Calculated properties

| compound | symmetry | system | functional | remark | result | expt. |
|---|---|---|---|---|---|---|
| monoclinic ordered Ge0.6Si0.4 | Cm | boron dopant on a silicon site (next to 3 Ge and 1 Si), doped with 25% boron | DFT (r2SCAN) | - | unit-cell parameter a 19.95 Å; b lattice parameter 3.791 Å; lattice parameter c 5.465 Å; average nearest-neighbor distance at the 4-coordinate dopant site 2.122 Å; atomic volume change ΔΩ/Ω_0 -8.023 % | - |
| trigonal SnSi2Ge3 | P3m1 | (11-20) slab, 8.2 Å film with H-terminated surfaces | PET-OMAD-S (machine-learned potential) | - | surface energy referenced to the bulk and molecular H2 0.205 J/m2 | - |
| tetragonal lithium iron arsenide | P4/nmm | (100) slab, 3.7 Å thick film | DFT (PBEsol) | doubtful | mean nearest-neighbour (NN) spacing 2.347 Å; height difference between the highest and lowest nuclei in the film 2.267 Å; shortest interatomic distance d_min 2.241 Å | - |
| orthorhombic MgSiAs2O8 | Amm2 | neutral interstitial hydrogen, 24-atom supercell | DFT (r2SCAN) | - | largest atomic shift in the host crystal 0.483 Å | - |
| hexagonal ordered GaTe0.5Se0.5 | P-6m2 | bismuth dopant on a tellurium site, 1 in every 8 substituted | PBE+D3(BJ) | doubtful | net magnetic moment of the simulation cell (spin only) 0.444 μ_B; largest atomic spin magnetic moment 0.074 μ_B | - |
| tetragonal hafnium silicon selenide | P4/nmm | (100) slab, 5.4 Å thick film | DFT (r2SCAN) | - | mean nearest-neighbour (NN) spacing 2.640 Å; height difference between the highest and lowest nuclei in the film 3.786 Å; shortest interatomic distance d_min 2.518 Å | - |
| rhombohedral RuZrN2 | R-3m | (11-20) slab, 6.6 Å thick film | DFT (PBEsol) | - | work function 4.0 eV | - |
| orthorhombic Al2GaP3 | Imm2 | - | HSE06@PBE | - | computed energy band gap 2.3 eV | - |
| B1 indium arsenide | - | - | MACE-MPA-0 (machine-learned potential) | - | ΔH_f 0.0 eV/atom | InAs (F-43m): formation enthalpy = -58.6 kJ/mol (298 K) |
| zeta′-SnAu5 | R32 | - | DFT (LDA) | - | unit-cell parameter a 5.025 Å; lattice parameter c 14.39 Å | a = 5.092, c = 14.333 Å (diffraction) |
| orthorhombic NiPdGe2 | Pmc21 | (010) slab, 12.0 Å thick film | DFT (PBEsol) | - | work function 4.4 eV | - |
| monoclinic ordered Sn0.1Ge0.7Si0.2 | Cm | phosphorus dopant on a germanium site (site 4 of 7), 1 in every 21 substituted | GFN1-xTB (tight binding) | - | density of states N(E) averaged over approximately E_F ± 0.4 eV 0.147 states/eV per atom | - |